Formula; Symmetry; Case; Method; Remark; Result; observed
Li2In2GeS6; No. 9; -; GGA-PBE; -; formation energy per atom -0.77 eV per atom; -
NiTa2O6; P42/mnm; -; HSE; -; "cell length a 4.729 Å; unit-cell parameter c 9.102 Å"; a = 4.722, c = 9.15 Å (tri-rutile, powder, diffraction)
rock-salt RbI; No. 225; -; PBE+D3; -; "single-crystal elastic constant C33 29.5 GPa; single-crystal elastic constant C44 2.5 GPa; single-crystal elastic constant C66 2.5 GPa"; C44 = 2.92 GPa (NaCl structure, single crystal, 4.2 K, adiabatic)
defect chalcopyrite CdGa2S4; -; -; optB88-vdW; -; volume 22.9 Å3/atom; volume = 22.37 Å³/atom (diffraction)
perovskite BaZrS3; Pnma; -; r2SCAN+D3; -; optical permittivity ε_opt 8.27; -
tetragonal BiOCl; -; -; r2SCAN+rVV10; the highest polar mode's; transverse optical phonon frequency at the Γ point 488 cm⁻¹; -
Zn3In2S6; No. 156; -; r2SCAN+D3; -; volume 21.2 Å3/atom; volume = 22.29 Å³/atom (diffraction)
crocoite (PbCrO4); -; -; HSE06+D3; D3 may have made this false; formation energy per atom -1.46 eV per atom; formation enthalpy = -930.9 kJ/mol (298.15 K)
stibnite-type Bi2S3; -; -; r2SCAN0; without LO-TO splitting; highest-frequency Γ mode without LO–TO splitting 325 cm⁻¹; -
2H-AlN; -; -; GGA-PBEsol; -; optical permittivity ε_opt 4.57; electronic permittivity = 4.6
SrMgSnSe4; No. 43; -; HSEsol; -; formation energy per atom -1.25 eV per atom; -
sulvanite Cu3NbSe4; No. 215; using the r²SCAN-relaxed structure; DD-RSH-CAM with spin-orbit coupling; -; calculated minimum direct energy gap 3.14 eV; smallest direct gap = 2.45 eV (powder, optical absorption)
Tl2Cd2(SO4)3; P213; -; vdW-DF3-opt2; -; volume 14.6 Å3/atom; volume = 14.69 Å³/atom (diffraction)
GdAl2; No. 227; -; r²SCAN; -; formation energy per atom -0.57 eV per atom; -
Zn4Si2O7(OH)2·H2O; Imm2; -; HSE; -; "single-crystal elastic constant C33 120 GPa; single-crystal elastic constant C44 18.7 GPa; single-crystal elastic constant C66 25.1 GPa"; -
FeGe(OH)6; No. 1; -; r2SCANh; -; calculated bandgap 2.65 eV; -